Crystal	Symmetry	Case	Functional	Remark	Result	measured
HfNbMo2N4	P2/m	-	GGA-PBEsol	-	enthalpy of formation -0.98 eV per atom	-
sodium zinc aluminum oxide (NaZn2AlO4)	#121	-	r2SCAN+D4	-	average volume per atom 11.7 A^3/atom	-
titanium niobium antimonide (TiNbSb)	#139	-	HSE	-	calculated bandgap 0.00 eV	-
WPtCd	P4/nmm	+1.5% biaxial strain in the (001) plane	HSE	-	average volume per atom 17.2 A^3/atom	-
HfZrCuZn intermetallic	#99	-	PET-OMat-S (machine-learned potential)	-	average volume per atom 17.8 A^3/atom	-
orthorhombic tridymite (SiO2)	C2221	-	HSE	-	average volume per atom 15.5 A^3/atom	volume = 15.08 Å³/atom (diffraction)
Hf2Nb5 intermetallic	#166	-	GGA-PBEsol	-	softest optical mode frequency at q = 0 (negative if unstable) 29.09 cm-1	-
yttrium scandium indium nitride (Y3Sc2InN6)	#65	-	r²SCAN	-	hole effective mass (harmonic mean over directions) 0.365 m0; isotropic shear modulus μ (Hill approximation) 127.7 GPa; E_Hill 309.4 GPa; Poisson's ratio (Voigt–Reuss–Hill average) 0.211; longitudinal wave velocity of the polycrystalline aggregate 7.790 km/s	-
MgSnPAs	#24	-	GGA-PBEsol	-	hole effective mass (harmonic mean over directions) 0.196 m0; isotropic shear modulus μ (Hill approximation) 23.62 GPa; E_Hill 62.06 GPa; Poisson's ratio (Voigt–Reuss–Hill average) 0.314; longitudinal wave velocity of the polycrystalline aggregate 4.690 km/s	-
InGaAl4P6	P3m1	-1% biaxial strain in the (0001) plane	r²SCAN	-	average volume per atom 21.0 A^3/atom	-
cesium iodide (CsI3)	#166	-	r2SCAN+rVV10+SOC	-	enthalpy of formation -1.24 eV per atom	CsI3 (orthorhombic, Pnma): formation enthalpy = -0.935 eV/atom
Nb2H	C222	-	SCAN	-	average volume per atom 12.9 A^3/atom	-
Cs5HBr4	#87	-	GGA-PBEsol	-	stiffness matrix element C44 3.21 GPa; largest normal-mode wavenumber at the simulation cell's Brillouin-zone center 419.2 cm-1; Poisson's ratio (Voigt–Reuss–Hill average) 0.279; longitudinal wave velocity of the polycrystalline aggregate 2.252 km/s; shear sound speed (polycrystalline) 1.247 km/s; θD^el 117.1 K	-
SO2	#1	at 2 GPa	HSE06+D3	-	average volume per atom 16.2 A^3/atom	SO2 (Aea2) at ambient pressure: volume = 18.45 Å³/atom (143 K, diffraction)
Si6CSn2Ge3	C2	-1.6% biaxial strain in the (001) plane	GGA-PBEsol	without LO-TO splitting	maximum zone-center phonon frequency (no LO-TO splitting) 696 cm-1	-
ScSeF	#12	+2.25% biaxial strain in the (001) plane	HSE06+D3	-	calculated min. direct gap 2.811 eV; strain-induced change in total energy 6.434 meV per atom; mean in-plane stress σ∥ (positive = tensile) 2.710 GPa	-
CaSiSeO6	#149	on the lattice of CaGeSeO6	HISS+SOC	-	calculated bandgap 6.09 eV	-
HRhS2	#31	-1% biaxial strain in the (010) plane	vdW-DF-cx	-	strain-induced change in total energy 1.831 meV per atom; mean in-plane stress σ∥ (positive = tensile) -1.838 GPa	-
ordered Sc0.5In0.5N	#141	+1.5% biaxial strain in the (001) plane	r²SCAN	-	average volume per atom 12.3 A^3/atom	-
PtNi3 intermetallic	#166	-	HISS	doubtful	average volume per atom 12.9 A^3/atom	-
MoCuAl intermetallic	#69	-	HSEsol	-	average volume per atom 13.9 A^3/atom	-
strontium iridium boride (SrIr3B2)	#191	-	OFR2	-	electronic DOS in a window of about ±0.2 eV centered on the Fermi energy 0.167 states/eV per atom	-
calcium indium bromide (CaInBr3)	#63	-	G0W0+BSE	-	n(589 nm) with excitonic effects 2.126	-
AcScSeO6	#149	-	GGA-PBEsol	without LO-TO splitting	maximum zone-center phonon frequency (no LO-TO splitting) 672 cm-1	-
gallium niobium oxide (GaNbO4)	#216	-0.75% uniaxial strain along [110]	N12	without LO-TO splitting	maximum zone-center phonon frequency (no LO-TO splitting) 1021 cm-1	-
TaIrAl intermetallic	#107	-	rev-vdW-DF2	-	enthalpy of formation -0.59 eV per atom	-
cesium zinc bismuth arsenide (CsZn4BiAs2)	#123	-	PET-OMAD-S (machine-learned potential)	without LO-TO splitting	maximum zone-center phonon frequency (no LO-TO splitting) 222 cm-1	-
GeSi2	#141	+2.4% biaxial strain in the (001) plane	HSE	-	calculated bandgap 0.68 eV	-
Zn3Ag intermetallic	#187	on the lattice of Au3Ag	GGA-PBEsol	-	orientationally averaged unscreened plasma frequency 8.648 eV; Drude ħω_p (ab-plane component) 8.469 eV; c-axis Drude plasma frequency 8.996 eV; direction-averaged resistivity scaling figure of merit (ρ0λ) 8.892 10⁻¹⁶ Ω m²; bulk resistivity × MFP, basal plane 8.934 10⁻¹⁶ Ω m²; ρ × λ parallel to the c axis 8.810 10⁻¹⁶ Ω m²	-
HfSc3Ta4Ga4 intermetallic	#107	-	SevenNet-0 (machine-learned potential)	-	average volume per atom 19.3 A^3/atom	-
SrClBr	#166	-0.5% biaxial strain in the (11-20) plane	GGA-PBEsol	without LO-TO splitting	maximum zone-center phonon frequency (no LO-TO splitting) 175 cm-1	-
ScRhNiZn	F-43m	-	r²SCAN	-	softest optical mode frequency at q = 0 (negative if unstable) 163.9 cm-1	-